* O7ScTi2Y (space group C2), +2% uniaxial strain along [100]: PBEsol volume 13.7 Å³ per atom
* Pt2Se6V, nanosheet: PBE work function 5.28 eV
* GeCS4 (space group I-4): PBEsol static permittivity 9.4
* MoSb (space group P63/mmc), on the lattice of CrSb: LDA net moment 0.00 μB per atom
* C2Ge2Si3Zr (space group R3m): r²SCAN+rVV10 (remark: doubtful: it includes the strain energy of another functional's geometry) energy of formation 0.13 eV per atom
* CaO6SrTi2 (space group Cmmm), +2% biaxial strain in the (001) plane: r2SCAN lattice constant a 7.813 Å, lattice constant b 7.902 Å, lattice constant c 3.859 Å, density 4.453 g/cm³, mean distance to the nearest neighbour 2.080 Å, shortest distance from O to its first shell of neighbours 1.929 Å
* Ni7PtSi8 (space group Cm), at 5 GPa: rev-vdW-DF2 volume 12.2 Å³ per atom
* zinc-blende CdTe (space group F-43m), at 1 GPa: HSE06@PBE calculated smallest direct gap 1.523 eV [experimental value: CdTe (F-43m) at ambient pressure: band gap = 1.44 eV]
* LiGaMo2O8 (space group P-1), -1.2% biaxial strain in the (010) plane: r2SCAN static permittivity 9.8
* YOI (space group P4/nmm), on the lattice of BiOI: HSE06@PBE calculated band gap 4.48 eV
* N3Nb2Ta (space group Amm2), -0.75% uniaxial strain along [100]: PET-MAD-S 1.6 (machine-learned potential) volume 10.8 Å³ per atom
* lithium bismuthate (space group R-3): PBEsol (remark: without LO-TO splitting) top optical phonon 542 cm⁻¹
* Al4NPSb2 (space group R3m), at 1 GPa: r2SCAN volume 21.7 Å³ per atom
* Pb5SSeTe3 (space group I4mm): HSE06 calculated band gap 0.91 eV
* In6SSe5, nanosheet, -1% biaxial strain in its plane: PBE (remark: doubtful) ionization potential 6.01 eV
* O6Pb2SnTi (space group P4mm): PBE lattice constant a 5.662 Å, density 8.104 g/cm³, mean distance to the nearest neighbour 2.063 Å
* Re4S3Se3Te2 (space group Pm): PBE+D3(BJ) density 9.291 g/cm³, mean distance to the nearest neighbour 2.465 Å, lattice constant a 5.926 Å, lattice constant b 3.129 Å, lattice constant c 12.85 Å, β of the conventional cell 90.40 °
* InSbSeTe2, nanosheet, +3% biaxial strain in its plane: PBE (remark: doubtful) ionization potential 5.61 eV
* AlGa5N6 (space group P-6m2): PBE+D3(BJ) energy of formation -0.30 eV per atom
* CdSeTe3Zn3 (space group P4/mmm): PW91 volume 24.4 Å³ per atom
* LaSnAlTiO6 (space group F-43m): SevenNet-0 (machine-learned potential) volume 11.6 Å³ per atom
* In3GaTe4 (space group I422), +3% biaxial strain in the (110) plane: LDA energy relative to the unstrained cell 10.62 meV/atom, mean in-plane stress, positive in tension 1.825 GPa
* Pb2Se3Te3Zr2 (space group Amm2): PBE energy of formation -0.78 eV per atom
* barium indium niobate (space group P4/mmm), +1% biaxial strain in the (001) plane: vdW-DF2 (remark: doubtful) mean electron mass 0.47 electron masses